First-principles data

compound & space group & case & functional & remark & volume [Å3/atom] & experimental value \\
\hline
Ba$_5$YC$_6$ & C2/m, no. 12 & at 3 GPa & DFT-PBEsol & - & 21.0 & - \\
HfSe2 & R-3m & - & HSE06+D3 & - & 26.2 & - \\
Ti$_3$Si & Pm$\bar{3}$n, no. 223 & - & MS-B86bl & - & 15.7 & - \\
Hf3TeS5 & P31m & - & PET-OMAD-S+D3(BJ) (machine-learned potential) & - & 21.8 & - \\
rock-salt strontium oxide & - & - & SCAN & - & 17.2 & volume 17.18 Å³/atom (diffraction) \\
Pb2FeNbO6 & Fm-3m & - & DFT-PBEsol & not the ground state & 12.6 & - \\
ordered Mg$_{0.5}$Zn$_{0.5}$O & Pm, no. 6 & - & rigid-ion Morse (force field) & - & 11.8 & - \\
Sn$_6$S$_5$ & C2/m, no. 12 & +1.6% uniaxial strain along [001] & revTPSS & - & 23.9 & - \\
antimony trioxide (Sb$_2$O$_3$) & P2$_1$/m, no. 11 & - & r2SCAN+D3(BJ) & - & 17.5 & Sb2O3 (Fd-3m): volume 17.17 Å³/atom (diffraction) \\
brownmillerite Sr$_2$In$_2$O$_5$ & - & -0.8% biaxial strain in the (100) plane & DFT-r2SCAN & - & 15.6 & unstrained Sr2In2O5 (Ima2): volume 15.46 Å³/atom (diffraction) \\
Sc$_4$TeS$_2$ & Cmcm, no. 63 & +1.5% biaxial strain in the (010) plane & SevenNet-0 (machine-learned potential) & - & 20.5 & - \\
MoOs$_3$ & Pmmn, no. 59 & +1.5% biaxial strain in the (100) plane & DFT-r2SCAN & - & 14.7 & - \\